Compound	Symmetry	System	expt.	Theory	Remark	Result
AgCuGa2Te2S2	C2	-	-	r2SCAN+SOC	doubtful: it includes the strain energy of another functional's geometry	formation enthalpy -0.5 eV atom⁻¹
InAl₃AsSb₃	#160	fixed InAl₃PSb₃ cell	-	DFT (PBEsol)	-	softest optical mode frequency at q = 0 (negative if unstable) 45.35 1/cm
half-Heusler TiRhSb	F-43m	-	a = 6.088 Å (MgAgAs type)	DFT (r2SCAN)	-	cell parameter a 6.107 Å; ρ_calc 7.946 g cm⁻³; ⟨d_NN⟩ 2.645 Å; average bond length from Rh to its 8 closest atoms 2.645 Å
V₂GaC	#194	under uniaxial strain of +2.4% in the [11-20] direction	-	hybrid DFT (HSE06)	-	volume 12 Å3/atom
β-cristobalite SiO₂	#122	strained +1.5% in shear between [110] and [001]	-	N12	-	softest optical mode frequency at q = 0 (negative if unstable) 70.44 1/cm
CaRhNiSi₂	#119	-	-	AM05	-	average DOS within approximately ±0.2 eV of the Fermi level 0.558 states/eV per atom
AgSeO₃	#11	-	-	DFT (PBEsol)	doubtful: two programs disagree under PBEsol	average electron effective mass 3.77 m_e
AuAlS₂	#84	-	-	PBEsol on HSE06 bands+SOC	-	electron mobility averaged over all directions at 300 K 33.83 cm²/Vs; electron mobility perpendicular to the c axis at 300 K 33.52 cm²/Vs; μ_n (∥ c, T = 300 K) 34.43 cm²/Vs; orientation-averaged mobility of holes at 300 K 44.95 cm²/Vs; μ_h,ab (300 K) 35.75 cm²/Vs; hole mobility along the c axis at 300 K 63.35 cm²/Vs
Ta₅Fe	#123	biaxially strained by -1.2% in the (100) plane	-	DFT-LDA	-	magnetic moment 0.1 Bohr magnetons per atom
cubic CsCdCl₃	-	biaxially strained by +1.5% in the (001) plane	unstrained CsCdCl3 (P63/mmc): optical gap = 4.75 eV (optical absorption)	rSCAN	-	theoretical lowest direct bandgap 2.652 eV
Zr₃Sn	#194	-	-	hybrid DFT (HSE06)	-	average DOS within approximately ±0.2 eV of the Fermi level 0.652 states/eV per atom
Li₂HgSiSe₄	#121	-	-	PET-OMAD-S+D3(BJ) (machine-learned potential)	-	second-order elastic constant C44 12.28 GPa; Poisson's ratio ν_H in the Hill approximation 0.357; longitudinal wave velocity of the polycrystalline aggregate 3.422 km/s; transverse sound velocity v_t of the polycrystalline aggregate 1.613 km/s; Debye temperature derived from elastic moduli 191.7 K